Simulation summary

* GeLi2S4Zn (I-42m, No. 121), on the lattice of Li2ZnGeSe4: DD-PBE0 theoretical band gap Eg 3.2 eV; vs measured: unstrained GeLi2S4Zn (β, monoclinic, Pc): band gap = 3.49 eV
* CuS (copper sulfide) (P63mc, No. 186), +1.2% biaxial strain in the (0001) plane: r2SCAN+D3(BJ)-ATM theoretical band gap Eg 0.0 eV
* In2SbAs (P-4m2): DFT-LDA theoretical band gap Eg 0.0 eV; vs measured: InAs0.50Sb0.50 (alloy, zinc blende, F-43m): band gap = 0.11 eV (film, 5 K, magneto-infrared transmission)
* FrInO2 (francium indium oxide) (I-42d, No. 122), -1% uniaxial strain along [100]: r2SCAN meta-GGA theoretical band gap Eg 2.3 eV